First-principles data

LDA (VWN) run on AuB [I4/mmm] finished: density of states within about 0.2 eV of the Fermi level = 0.262 states/eV per atom, mean Fermi velocity = 10.15 10⁵ m/s
r²SCAN+rVV10 run on CsCl-type MnRh, under biaxial strain of +2.4% in the (110) plane finished: density of states within about 0.2 eV of the Fermi level = 0.919 states/eV per atom, mean Fermi velocity = 3.737 10⁵ m/s, spin polarisation near the Fermi level = 63.16 %, largest spin moment on one atom = 3.758 μB, energy relative to the unstrained cell = 15.78 meV/atom, mean in-plane stress, positive in tension = 6.993 GPa [lab value: unstrained MnRh (tetragonal CuAu (L1_0) type, P4/mmm): ordered moment 2.3 μB (for Mn, 77 K, neutron diffraction)]
GGA-PBEsol run on Mg2Pt3As [R-3m] finished: density of states within about 0.2 eV of the Fermi level = 0.319 states/eV per atom, shear modulus (Hill average) = 61.14 GPa, Young's modulus (Hill average) = 162.0 GPa, elastic constant C11 = 262.5 GPa, elastic constant C12 = 102.0 GPa, elastic constant C13 = 94.26 GPa
GGA-PBEsol run on Heusler TiCo2Al [Fm-3m] finished: density of states within about 0.2 eV of the Fermi level = 0.491 states/eV per atom, mean Fermi velocity = 2.865 10⁵ m/s, spin polarisation near the Fermi level = 56.73 %, largest spin moment on one atom = 0.573 μB [lab value: ordered moment 0.35 μB (for Co)]
DFT-LDA run on IrCu₂ [No. 12] finished: density of states within about 0.2 eV of the Fermi level = 1.139 states/eV per atom
HISS run on HfRuRhIn [F-43m] finished: density of states within about 0.2 eV of the Fermi level = 0.064 states/eV per atom
HSE06 hybrid DFT run on Ti₂NP [No. 194] finished: density of states within about 0.2 eV of the Fermi level = 0.198 states/eV per atom, shear modulus (Hill average) = 145.5 GPa, Young's modulus (Hill average) = 357.8 GPa, elastic constant C11 = 359.4 GPa, elastic constant C12 = 125.3 GPa, elastic constant C13 = 148.2 GPa
HSE12s run on ScIr₂Ga₄ [No. 166] finished: density of states within about 0.2 eV of the Fermi level = 0.355 states/eV per atom
r2SCAN meta-GGA run on HfVP [P-62m] finished: density of states within about 0.2 eV of the Fermi level = 0.315 states/eV per atom, spin polarisation near the Fermi level = -27.70 %, largest spin moment on one atom = 1.296 μB
HSE06 hybrid DFT run on Hf4RhZn [P4/mmm], +3% biaxial strain in the (001) plane finished: density of states within about 0.2 eV of the Fermi level = 0.418 states/eV per atom, energy relative to the unstrained cell = 19.22 meV/atom, mean in-plane stress, positive in tension = 5.657 GPa
BEEF-vdW run on Zn8AgAu [P2/m] finished: density of states within about 0.2 eV of the Fermi level = 0.303 states/eV per atom
HSE06 hybrid DFT run on Y₄CNO₂ [No. 139], at the lattice parameters of Sc₄CNO₂ finished: density of states within about 0.2 eV of the Fermi level = 0.132 states/eV per atom
r²SCAN-L run on HfTiSe₂Te₂ [No. 156], under biaxial strain of -1% in the (0001) plane finished: density of states within about 0.2 eV of the Fermi level = 0.300 states/eV per atom
r2SCAN meta-GGA run on BaCdGe [No. 194], at the lattice parameters of BaAuGe finished: density of states within about 0.2 eV of the Fermi level = 0.257 states/eV per atom, Drude plasma energy (mean over directions) = 2.338 eV, Drude plasma energy (in the basal plane) = 2.688 eV, Drude plasma energy (along c) = 1.400 eV, resistivity times mean free path, ρλ (mean over directions) = 48.03 10⁻¹⁶ Ω m², resistivity times mean free path, ρλ (in the basal plane) = 38.58 10⁻¹⁶ Ω m²
mBEEF run on Hf4N2AsSb [P-6m2] finished: density of states within about 0.2 eV of the Fermi level = 0.328 states/eV per atom
r2SCAN meta-GGA run on RhPdZnAl [No. 99] finished: density of states within about 0.2 eV of the Fermi level = 0.291 states/eV per atom, mean Fermi velocity = 6.249 10⁵ m/s
DFT-LDA run on RuIrAu₂ [No. 119] finished: density of states within about 0.2 eV of the Fermi level = 1.210 states/eV per atom, mean Fermi velocity = 2.697 10⁵ m/s, shear modulus (Hill average) = 66.76 GPa, Young's modulus (Hill average) = 185.1 GPa, elastic constant C11 = 317.9 GPa, elastic constant C12 = 258.8 GPa
r2SCAN meta-GGA run on Cu3SeF2 [Immm], on the lattice of Ag3SeF2 finished: density of states within about 0.2 eV of the Fermi level = 0.268 states/eV per atom
HSE06 hybrid DFT run on Pt₅GaP [No. 123], uniaxially strained by -4.5% along [110], zero transverse strain finished: density of states within about 0.2 eV of the Fermi level = 0.122 states/eV per atom, energy relative to the unstrained cell = 48.42 meV/atom, uniaxial stress, positive in tension = -25.12 GPa
rMGGAC run on GeSiC [No. 156] finished: density of states within about 0.2 eV of the Fermi level = 0.162 states/eV per atom
r2SCAN meta-GGA run on SbRh₃ [No. 221], under biaxial strain of -1.2% in the (001) plane finished: density of states within about 0.2 eV of the Fermi level = 0.470 states/eV per atom, mean Fermi velocity = 3.736 10⁵ m/s, energy relative to the unstrained cell = 5.025 meV/atom, mean in-plane stress, positive in tension = -4.526 GPa
HSE06 hybrid DFT run on MoRu2Ni2 [I4mm] finished: density of states within about 0.2 eV of the Fermi level = 0.801 states/eV per atom, shear modulus (Hill average) = 116.8 GPa, Young's modulus (Hill average) = 307.9 GPa, elastic constant C11 = 440.8 GPa, elastic constant C12 = 176.0 GPa, elastic constant C13 = 235.6 GPa
SCAN run on Ru₂AgNi [No. 99] finished: density of states within about 0.2 eV of the Fermi level = 0.995 states/eV per atom, mean Fermi velocity = 3.685 10⁵ m/s
AM05 run on HfCuAg [No. 107], at the lattice parameters of HfAuAg finished: density of states within about 0.2 eV of the Fermi level = 0.563 states/eV per atom, mean Fermi velocity = 2.391 10⁵ m/s
GGA-PBEsol run on HfNb2Si2C5 [R3m] finished: density of states within about 0.2 eV of the Fermi level = 0.369 states/eV per atom, shear modulus (Hill average) = 36.70 GPa, Young's modulus (Hill average) = 103.5 GPa, elastic constant C11 = 328.1 GPa, elastic constant C12 = 116.4 GPa, elastic constant C13 = 121.7 GPa
WC run on TaNb₂W₃C₃ [No. 156] finished: density of states within about 0.2 eV of the Fermi level = 0.357 states/eV per atom
PBEsol+SOC run on PdFeOTe [No. 129], -0.5% [110] uniaxial strain finished: density of states within about 0.2 eV of the Fermi level = 0.794 states/eV per atom, largest spin moment on one atom = 2.808 μB, largest orbital moment on one atom, in size = 0.077 μB
HSE06 hybrid DFT run on PtIr₂Cu₃ [No. 187], at the lattice parameters of PtNi₂Cu₃ finished: density of states within about 0.2 eV of the Fermi level = 0.567 states/eV per atom
optB88-vdW run on Sc₃HfSn₂N₂ [No. 156] finished: density of states within about 0.2 eV of the Fermi level = 0.371 states/eV per atom
HSE06 hybrid DFT run on C15 NbCo₂ [No. 227], under biaxial strain of +2% in the (001) plane finished: density of states within about 0.2 eV of the Fermi level = 0.905 states/eV per atom, energy relative to the unstrained cell = 12.29 meV/atom, mean in-plane stress, positive in tension = 7.909 GPa
r2SCAN meta-GGA run on NaCl-type ZrS finished: density of states within about 0.2 eV of the Fermi level = 0.664 states/eV per atom, mean Fermi velocity = 8.315 10⁵ m/s
r2SCAN meta-GGA run on Zn₄SeTe₃ [No. 166], at the lattice parameters of Sn₄SeTe₃ finished: density of states within about 0.2 eV of the Fermi level = 0.463 states/eV per atom